First-principles data

Within revPBE0, monoclinic N5 Sb3 (C2/c) is found to have a theoretical minimum direct band gap of 1.840 eV. triclinic As1 Bi2 S6 Sb1 Se2 (P1) was studied in HSE, where its theoretical minimum direct band gap equals 2.342 eV and its harmonic average of the effective mass of holes over crystal directions equals 1.341 m_0. Within HSE, triclinic Ga1 Se2 (P1) (uniaxial ε_[100] = +2.4%, ε<sub>⊥</sub> = 0) is found to have a theoretical minimum direct band gap of 1.536 eV and a harmonic average of the effective mass of holes over crystal directions of 0.780 m_0. Within HSE06+D3, monoclinic CH<sub>5</sub>NO<sub>2</sub> (Pc) (at 4 GPa) is found to have a theoretical minimum direct band gap of 6.048 eV. monoclinic Ge1 O4 Zr1 (P2<sub>1</sub>/c) was studied in GGA-PBEsol, where its theoretical minimum direct band gap equals 2.554 eV. Within r²SCAN, IrBiSe (P213) (+1.6% uniaxial strain along [111]) is found to have a theoretical minimum direct band gap of 1.197 eV. Within HSE06+D3(BJ), monoclinic C<sub>7</sub>H<sub>8</sub>S (P2<sub>1</sub>) (biaxially strained by +3.6% in the (010) plane) is found to have a theoretical minimum direct band gap of 4.697 eV and a harmonic average of the effective mass of holes over crystal directions of 5.737 m_0. Within HSE, tetragonal At2 Cl2 Cs2 Ge1 (I4/mmm) (in the Cs<sub>2</sub>SnCl<sub>2</sub>At<sub>2</sub> lattice) is found to have a theoretical minimum direct band gap of 2.308 eV and a harmonic average of the effective mass of holes over crystal directions of 1.025 m_0. Within PBE0, w-InN (biaxially strained by +0.75% in the (0001) plane) (remark: doubtful: the step to a band edge, which was taken from another method's bands, may not hold here) is found to have a theoretical minimum direct band gap of 1.203 eV. Experiment gives unstrained InN (P63mc) a band gap of 0.7 eV (photoluminescence). chalcostibite CuSbS<sub>2</sub> (Pnma) was studied in PBEsol+D3, where its theoretical minimum direct band gap equals 0.803 eV. As measured, it has a smallest direct gap of 1.41 eV (orthorhombic chalcostibite, powder, UV-VIS-NIR diffuse reflectance). K2Ge2Se5 (P21/c) was studied in rMGGAC, where its theoretical minimum direct band gap equals 3.021 eV. Within revTPSS, PbCO3 (Pmmn) (at 8 GPa) is found to have a theoretical minimum direct band gap of 4.015 eV. Measurements on PbCO3 (Pnma) at ambient pressure find a band gap of 4.4 eV. monoclinic O5 Pd1 S2 (C2/c) was studied in rev-vdW-DF2, where its theoretical minimum direct band gap equals 0.614 eV. orthorhombic Cs2 Hf1 Na2 S4 (C222) was studied in GGA-PBEsol, where its theoretical minimum direct band gap equals 3.158 eV. trigonal In2 N3 Sc1 (P3m1) was studied in r2SCAN0, where its theoretical minimum direct band gap equals 2.547 eV. monoclinic C<sub>6</sub>H<sub>6</sub>N<sub>2</sub>O<sub>5</sub> (P2<sub>1</sub>/c) (at 2 GPa) was studied in DD-r2SCANH, where its theoretical minimum direct band gap equals 6.032 eV. monoclinic Cd1 N3 V1 Zn1 (Cm) was studied in r2SCAN-L, where its theoretical minimum direct band gap equals 1.482 eV. hexagonal Al2 Ba1 Ga2 O7 (P6<sub>3</sub>/m) (at 3 GPa) was studied in RS-DDH, where its theoretical minimum direct band gap equals 7.205 eV. triclinic Cu2 Hg1 S2 Se1 Si1 Te1 (P1) (biaxially strained by -1.5% in the (001) plane) was studied in r2SCANh, where its theoretical minimum direct band gap equals 1.190 eV. beta-Mg<sub>2</sub>V<sub>2</sub>O<sub>7</sub> (biaxially strained by +3% in the (001) plane) was studied in M06-SX, where its theoretical minimum direct band gap equals 5.054 eV. Within B3LYP, corundum-type Mg<sub>4</sub>Ta<sub>2</sub>O<sub>9</sub> (biaxially strained by +0.75% in the (0001) plane) is found to have a theoretical minimum direct band gap of 6.184 eV. Within LAK, trigonal C1 La1 N2 O2 Y1 (P3m1) is found to have a theoretical minimum direct band gap of 3.986 eV. orthorhombic B2 Ga1 P3 (Imm2) was studied in HSE, where its theoretical minimum direct band gap equals 1.490 eV. Within HISS, monoclinic C<sub>8</sub>H<sub>8</sub>BrNSe<sub>2</sub> (P2<sub>1</sub>) (at 2 GPa) is found to have a theoretical minimum direct band gap of 2.535 eV. Within DD-r2SCANH, triclinic C<sub>6</sub>H<sub>7</sub>FO<sub>3</sub> (P1) (at 2 GPa) is found to have a theoretical minimum direct band gap of 9.284 eV. C6H6N4O2 (P-1) (at 6 GPa) was studied in HSE06+D3, where its theoretical minimum direct band gap equals 3.764 eV. tetragonal C1 S2 (P4<sub>2</sub>/mnm) was studied in DD-r2SCANH, where its theoretical minimum direct band gap equals 5.702 eV. rhombohedral La1 O3 Y1 (R-3) (biaxially strained by -1.5% in the (11-20) plane) was studied in HSE, where its theoretical minimum direct band gap equals 5.920 eV, its elastic strain energy equals 4.128 meV atom⁻¹ and its average in-plane stress (tensile positive) equals -2.818 GPa. Within HSE, Ge3Si3N8 (R3) (+0.75% biaxial strain in the (0001) plane) is found to have a theoretical minimum direct band gap of 4.563 eV. AgBC4As4 (P-43m) was studied in GW (G0W0 from HSE06), where its theoretical minimum direct band gap equals 5.008 eV and its median optical transition energy equals 6.651 eV. monoclinic Au1 Ca1 Ge1 Na1 S4 (C2) (ε<sub>biax</sub> = -4.5% in the (010) plane, all other strains zero) was studied in sX-LDA, where its theoretical minimum direct band gap equals 2.283 eV. Within GGA-PBEsol, rhombohedral C1 N1 Rb1 (R3m) is found to have a theoretical minimum direct band gap of 5.526 eV.